* PtVTe5 (Cmcm), no spin: r²SCAN+rVV10 V/N 27 A^3/atom
* Nb3GaC (Cmcm): r2SCAN V/N 15 A^3/atom
* AgMg2AlSe4 (I-42m): r²SCAN+rVV10 V/N 25 A^3/atom
* YRh4B4 (P42/nmc): r2SCAN V/N 12 A^3/atom [experimental value: volume = 11.59 Å³/atom (diffraction)]
* calcite-type GaBO3 (R-3c): PBEsol V/N 9 A^3/atom [experimental value: volume = 8.53 Å³/atom (100 K, diffraction)]
* Sc2Ti3Ge4 (P21/c): r2SCAN V/N 17 A^3/atom
* GdRh3 (Pm-3m): r2SCAN V/N 16 A^3/atom
* WMo7 (Im-3m): r2SCAN V/N 16 A^3/atom
* CoSi3P3 (P21): r²SCAN+rVV10 V/N 15 A^3/atom
* Dy3Sb2Te (Immm): r²SCAN+rVV10 V/N 29 A^3/atom
* LaZn3As3 (Pnma): r²SCAN+D4 V/N 21 A^3/atom [experimental value: volume = 21.41 Å³/atom (296 K, diffraction)]
* Ca4Zr4Ge7O24(CO4) (P1): HSE06 V/N 13 A^3/atom